DFT results

Q: What does r²SCAN+rVV10 give for ikunolite (Bi4S3) in R-3m?
A: The enthalpy of formation is -0.28 eV per atom.

Q: What does r²SCAN+U give for NiO in Fm-3m (temperature: 300)?
A: The four-phonon contribution to the total scattering rate of heat-carrying phonons at room temperature (BTE, r2SCAN+U) is 8.9 %, the r2SCAN+U BTE phonon MFP at 50% thermal conductivity accumulation at room temperature is 161.2 nm and the relative increase in r²SCAN+U κph at room temperature with isotope scattering switched off is 4.1 %.

Task: estimate the r²SCAN+rVV10 result for MgSb₄Se₇ in P-3m1, #164.
Answer: net spin moment 0.00 μ_B/atom

Q: What does r²SCAN+rVV10 give for Hf₂(PO₄)₂(SeO₄) in Pc, #7?
A: The density is 4.70 g/cm³, the signed distance to the hull of all other phases (positive above) is -1 meV atom⁻¹ and the cohesion energy is 5.93 eV per atom.

Q: What does r²SCAN, for the best-conducting or the mean polarisation give for Cu₆AlGe in Pmm2, #25?
A: The lowest plasmon excitation energy (polarization-averaged or polarized along the best-conducting direction) is 16.89 eV.

Task: estimate the r2SCAN result for HfZr₂Si₂ in P4/mbm, #127.
Answer: enthalpy of formation -0.91 eV per atom

Q: What does HSE06+D3 give for wurtzite gallium bismuthide?
A: The volume per atom is 30.4 Å³/atom.

Task: estimate the the bands' velocities (r²SCAN, with PBEsol's spin-orbit correction) result for TaBSe in R-3m, #166.
Answer: Drude plasma energy at the r2SCAN level, with any correction for the spin-orbit interaction 2.50 eV

Task: estimate the MPB, on r²SCAN with the gap of HSE06 result for ZnBeS₂ in R3m, #160.
Answer: minimum center-to-center spacing of two waveguides at a wavelength of 1550 nm 1923 nm

Q: What does r²SCAN with the gap of HSE06, with independent particles give for orthorhombic yttrium nickelate?
A: The 365 nm k value of the film is 1.29 and the index of refraction of the film at 365 nm is 1.64.

Task: estimate the HSE06 result for RuTa₂O₇F in Cmmm, #65.
Answer: calculated lowest direct bandgap 1.91 eV

Q: What does HSE06 with independent particles give for scandia in R-3c, #167 (wavelength: 589)?
A: The linear absorption coefficient at a wavelength of 589 nm from HSE06 hybrid-functional bands is 0 per μm, the independent-particle optical dielectric constant from the HSE06 band structure is 3.80 and the Abbe value based on the HSE06 electronic structure is 42.1.
As measured, Sc2O3 (Ia-3) has an electronic permittivity of 3.96 (square of refractive index).

Q: What does r2SCAN give for a (1 0 0) slab of Rb₂Sn₃O₇ in Pnma, #62?
A: The surface energy is 0.75 J/m2.

Task: estimate the r2SCAN result for Os₂Ge₃ in Pbcn, #60.
Answer: lattice thermal conductivity κa at room temperature from r2SCAN BTE calculations 3.34 W/m·K, κ_lat,b (300 K, BTE, r2SCAN) 3.61 W/m·K, c-axis κ_lat at room temperature from first-principles Boltzmann transport (r²SCAN) 4.66 W/m·K, cutoff MFP giving half of the total lattice thermal conductivity at room temperature by the BTE with the r2SCAN meta-GGA 54.8 nm, isotropic average of the lattice thermal conductivity tensor at room temperature without isotopic disorder (phonon Boltzmann equation, r2SCAN meta-GGA) 3.93 W/m·K and 4-phonon to total scattering rate ratio for heat-carrying modes (phonon BTE, r2SCAN, 300 K) 5.2 %

Task: estimate the r2SCAN result for Zn₂In₂O₅ in Cm, #8.
Answer: volume per atom 12.9 Å³/atom

Task: estimate the r2SCAN result for barium orthoborate in R-3c, #167.
Answer: density 4.98 g/cm³, signed distance to the hull of all other phases (positive above) 7 meV atom⁻¹ and cohesion energy 6.25 eV per atom

Q: What does linear response in r²SCAN give for Ba₃Sn₂N₂ in P2₁/m, #11?
A: The total EPC strength is 0.20.

Task: estimate the r2SCAN result for a (1 1 2) slab of V₂SiO₅ in I4₁/amd, #141.
Answer: surface energy 1.55 J/m2

Task: estimate the r2SCAN result for MgPt2Zn4 in P42/mnm.
Answer: bulk elastic modulus 108 GPa

Task: estimate the r2SCAN result for BaLa₂ZnO₅ in I4/mcm, #140.
Answer: volume per atom 15.3 Å³/atom
Measurements on BaLa2ZnO5 (I4/mcm) find a volume of 15.37 Å³/atom (diffraction).

Task: estimate the r2SCAN result for a (4 1 1) slab of Tc₈Rh in I4/mmm, #139.
Answer: surface energy 2.67 J/m2

Q: What does linear response in r²SCAN give for CaRhGe in P4/nmm, #129 (spin-orbit: if heavy)?
A: The total EPC strength is 0.29.

Q: What does r2SCAN give for Sc3CoRu2 in Cmmm?
A: The density is 6.81 g/cm³, the signed distance to the hull of all other phases (positive above) is 9 meV atom⁻¹, the cohesion energy is 5.37 eV per atom and the density of states at the Fermi level is 0.49 per eV per atom.

Q: What does r²SCAN+rVV10 give for Tm₂O₂(CN₂) in P-3m1, #164 (remark: 4f moments left out)?
A: The net spin moment is 0.00 μ_B/atom.